DFT results

PET-OMAD-S (machine-learned potential) gives CGe$_{2}$Si$_{8}$Sn in No. 5 an isotropic shear modulus μ (Hill approximation) of 48.47 GPa, an E$_{VRH}$ of 123.3 GPa, a highest zone-center phonon frequency of the computed cell of 598.2 cm-1, a SnGeSi$_{4}$–GeCSi$_{4}$ mixing energy (C2221 endmembers as reference) of 70.09 meV/atom, a Poisson's ratio (Hill) of 0.272 and a calculated Vickers hardness (empirical relation) of 7.319 GPa.
EAM (force field) predicts that CoFeNi in No. 156 has an isotropic shear modulus μ (Hill approximation) of 55.33 GPa, an E$_{VRH}$ of 148.4 GPa, a second-order elastic constant C$_{11}$ of 273.1 GPa, a second-order elastic constant C$_{12}$ of 114.2 GPa, a second-order elastic constant C$_{13}$ of 82.23 GPa and a second-order elastic constant C$_{33}$ of 297.6 GPa. Measurements on CoFeNi (alloy, Fm-3m) find a shear modulus of 65 GPa (isotropic average from single-crystal sound velocities). Measurements on CoFeNi (Fm-3m) find a Young's modulus of 162 GPa (polycrystal).